Simulation summary

monoclinic C2GeSi2Sn(010) in Cm, monoclinic, 6.9 Å film / r²SCAN / calculated direct gap Eg,dir 0.596 eV
As, (11-20) film, about 10 Å thick, with Sb for the outermost As / HSE / calculated direct gap Eg,dir 0.425 eV
monoclinic Cd3MgS2Se2 in Cm, monoclinic / HSE06@PBE / calculated direct gap Eg,dir 1.900 eV
LaYO3 in P3m1, (11-20) surface, 5.7 Å film / HSE06@PBE / calculated direct gap Eg,dir 4.007 eV
4H-S2Sn in P6_3mc, hexagonal / HSE / calculated direct gap Eg,dir 2.390 eV; vs experiment: S2Sn (P-3m1): smallest direct gap = 2.88 eV (optical measurement)
cooperite (PtS), (101)-oriented surface, 15.1 Å film / r²SCAN / calculated direct gap Eg,dir 0.690 eV; vs experiment: bulk PtS (P42/mmc): optical gap = 0.8 eV (300 K, direct)
LaLuO3 in P3m1 / HSE / calculated direct gap Eg,dir 6.003 eV; vs experiment: LaLuO3 (perovskite, Pnma): optical gap = 5.6 eV
SnGeO4 in I41md / HSE06@PBE / calculated direct gap Eg,dir 2.853 eV
rhombohedral BiSb(11-20) in R3m, rhombohedral, 9.0 Å film / HSE06@PBE / calculated direct gap Eg,dir 0.581 eV
1T-HfSe2 in P-3m1, sheet, 4 layers / HSE06@PBE / calculated direct gap Eg,dir 2.329 eV; vs experiment: bulk HfSe2 (1T, P-3m1): smallest direct gap = 2.02 eV (reflectivity)
tetragonal BiKMg(100) in P4/nmm, tetragonal, 7.3 Å film / r²SCAN / calculated direct gap Eg,dir 0.739 eV; vs experiment: bulk BiKMg (P4/nmm): band gap = 0.02 eV (single crystal, 5.2 K, scanning tunnelling spectroscopy)
rhombohedral Al2AsSb(11-20) in R3m, rhombohedral, 12.6 Å film / GGA-PBEsol / calculated direct gap Eg,dir 1.151 eV
matlockite-type BaFCl in P4/nmm / GGA-PBEsol / calculated direct gap Eg,dir 5.240 eV
InGaP2 in P3m1, (11-20) surface, 10.0 Å film / PBEsol+D3 / calculated direct gap Eg,dir 1.466 eV; vs experiment: bulk Ga0.5In0.5P (alloy, F-43m): band gap = 1.9 eV (298 K, direct, random alloy (disordered Ga/In))
tetragonal Cd2S3Zn in I-4m2, tetragonal / HSEsol / calculated direct gap Eg,dir 2.196 eV
rhombohedral Al5As3PSb(11-20) in R3m, rhombohedral, 8.1 Å film / revTPSS / calculated direct gap Eg,dir 1.308 eV